Within DFT (PBEsol), AlScYN$_3$ (Imm2) (under an applied pressure of 4 GPa) is found to have a unit cell dimension a of 3.123 Å, a lattice parameter b of 4.594 Å, a unit-cell edge length c of 9.386 Å, a mass per unit volume of 5.002 g/cm³ and a mean nearest-neighbour (NN) spacing of 2.141 Å.
W$_3$TaO$_8$ (Pmmm) ((100) in-plane biaxial strain of -0.75%) was studied in DFT (PBE), where its unit cell dimension a equals 2.763 Å, its lattice parameter b equals 7.007 Å, its unit-cell edge length c equals 7.025 Å, its mass per unit volume equals 10.51 g/cm³, its mean nearest-neighbour (NN) spacing equals 1.986 Å and its distance from tungsten to the closest atom in its first coordination shell equals 1.973 Å.
CaCO$_3$ (Pnma) ((001) in-plane biaxial strain of +2.4%) was studied in r2SCAN meta-GGA, where its unit cell dimension a equals 6.760 Å, its lattice parameter b equals 8.721 Å, its unit-cell edge length c equals 4.274 Å, its mass per unit volume equals 2.638 g/cm³, its mean nearest-neighbour (NN) spacing equals 1.508 Å and its distance from oxygen to the closest atom in its first coordination shell equals 1.282 Å. When CaCO3 (Pnma) is measured, a = 5.742, b = 4.961, c = 7.97 Å (diffraction, on the paper's own axes). When unstrained CaCO3 (aragonite, Pnma) is measured, the density is 2.95 g/cm³ (specific gravity).
Within DFT (PBEsol), C14 Zn$_2$Mg is found to have a unit cell dimension a of 5.130 Å, a unit-cell edge length c of 8.316 Å, a mass per unit volume of 5.434 g/cm³ and a mean nearest-neighbour (NN) spacing of 2.679 Å. Experimentally, Zn2Mg (P63/mmc) has a = 5.2, c = 8.5 Å (hexagonal, rod precipitate in Mg alloy). Experimentally, Zn2Mg (η', distorted Ni2In (B8_2) type, P21/m) has a density of 4.34 g/cm³ (density from lattice constants, precipitate in Al-Zn-Mg alloy, electron diffraction).
Within DFT (PBEsol), AgCrS2 (R3m) (-2% biaxial strain in the (0001) plane) is found to have a unit cell dimension a of 3.406 Å, a unit-cell edge length c of 20.32 Å, a mass per unit volume of 5.466 g/cm³, a mean nearest-neighbour (NN) spacing of 2.362 Å, a distance from chromium to the closest atom in its first coordination shell of 2.337 Å and a longest Cr–neighbour distance in the first coordination sphere of 2.387 Å. When unstrained AgCrS2 (trigonal layered R3m) is measured, a = 3.499, c = 20.549 Å (ceramic, 300 K, powder XRD).
In$_2$Sc$_3$N$_5$ (C2/m) (uniaxial strain ε = -2.25% along [001]) was studied in DFT (PBE), where its unit cell dimension a equals 10.67 Å, its lattice parameter b equals 3.273 Å, its unit-cell edge length c equals 7.778 Å, its mass per unit volume equals 6.051 g/cm³, its mean nearest-neighbour (NN) spacing equals 2.246 Å and its distance from nitrogen to the closest atom in its first coordination shell equals 2.221 Å.
Within DFT (PBE), ZrTi3O8 (Cm) (-1% biaxial strain in the (100) plane) is found to have a unit cell dimension a of 12.67 Å, a lattice parameter b of 3.789 Å, a unit-cell edge length c of 6.666 Å, a mass per unit volume of 3.930 g/cm³, a mean nearest-neighbour (NN) spacing of 1.886 Å and a distance from oxygen to the closest atom in its first coordination shell of 1.751 Å.
Within DFT (PBEsol), ZrNiGe2 (Pmn21) (+2% biaxial strain in the (010) plane) is found to have a unit cell dimension a of 3.983 Å, a lattice parameter b of 5.831 Å, a unit-cell edge length c of 5.537 Å, a mass per unit volume of 7.623 g/cm³, a mean nearest-neighbour (NN) spacing of 2.502 Å and a distance from zirconium to the closest atom in its first coordination shell of 2.722 Å.
Within DFT (PBE), MnZr$_4$P (P4/mcc) is found to have a unit cell dimension a of 6.449 Å and a unit-cell edge length c of 5.481 Å.
Al$_2$YTiO$_6$ (P-3m1) was studied in DFT (PBE), where its unit cell dimension a equals 3.311 Å, its unit-cell edge length c equals 11.65 Å, its mass per unit volume equals 4.306 g/cm³ and its mean nearest-neighbour (NN) spacing equals 1.935 Å.
NbTaN$_2$ (Pmmn) (under an applied pressure of 10 GPa) was studied in DFT (PBE), where its unit cell dimension a equals 3.066 Å, its lattice parameter b equals 4.326 Å, its unit-cell edge length c equals 6.325 Å, its mass per unit volume equals 11.95 g/cm³, its mean nearest-neighbour (NN) spacing equals 2.179 Å and its distance from niobium to the closest atom in its first coordination shell equals 2.179 Å.
MoLaRbO$_5$ (P4/nmm) (under an applied pressure of 3 GPa) was studied in DFT (PBEsol), where its unit cell dimension a equals 5.735 Å, its unit-cell edge length c equals 7.852 Å, its mass per unit volume equals 5.147 g/cm³, its mean nearest-neighbour (NN) spacing equals 2.045 Å and its average Rb-site bond length (4 nearest neighbors) equals 2.879 Å.
Within DFT (PBEsol), Sn$_2$Ge$_5$Si (P3m1) is found to have a unit cell dimension a of 4.141 Å, a unit-cell edge length c of 13.62 Å, a mass per unit volume of 5.163 g/cm³ and a mean nearest-neighbour (NN) spacing of 2.498 Å.
Within DFT (PBE), GeSi$_2$N$_4$ (R3m) is found to have a unit cell dimension a of 5.620 Å, a unit-cell edge length c of 13.84 Å, a mass per unit volume of 4.864 g/cm³, a mean nearest-neighbour (NN) spacing of 1.859 Å, a distance from silicon to the closest atom in its first coordination shell of 1.806 Å and a longest Si–neighbour distance in the first coordination sphere of 1.944 Å.
Within DFT (PBE), NiCo$_2$Si$_6$ (I4/mmm) ((001) in-plane biaxial strain of -2.4%) is found to have a unit cell dimension a of 3.707 Å, a unit-cell edge length c of 16.64 Å, a mass per unit volume of 5.012 g/cm³, a mean nearest-neighbour (NN) spacing of 2.300 Å, a distance from nickel to the closest atom in its first coordination shell of 2.338 Å and a longest Ni–neighbour distance in the first coordination sphere of 2.338 Å.
Within DFT (PBEsol), LaNi2Si (R-3m) is found to have a unit cell dimension a of 3.972 Å, a unit-cell edge length c of 14.86 Å, a mass per unit volume of 6.977 g/cm³ and a mean nearest-neighbour (NN) spacing of 2.493 Å. In the lab, it shows a = 4.026, c = 15.066 Å (293 K, diffraction).